Calculated properties

Q: What does MS2 give for LiCAF (LiCAF)?
A: The bulk modulus is 74 GPa.

Task: estimate the vdW-DF-cx, Reuss's bound, as under hydrostatic pressure result for crednerite (CuMnO2).
Answer: bulk modulus 101 GPa
When CuMnO2 (C2/m) is measured, the bulk modulus is 116 GPa (monoclinic distorted delafossite, powder, synchrotron XRD in diamond anvil cell).